Experimentally, Sb (Pm-3m) has a = 3.16 Å (diffraction). Experimentally, Sb (antimony, A7 (arsenic type), R-3m) has a density of 6.7 g/cm³.
Q: What does PBE+D3(BJ) give for simple cubic antimony (initial symmetry R-3m)?
A: The lattice constant a is 3.053 Å, the density is 7.105 g/cm³, the mean distance to the nearest neighbour is 3.053 Å and the shortest distance from Sb to another atom is 3.053 Å.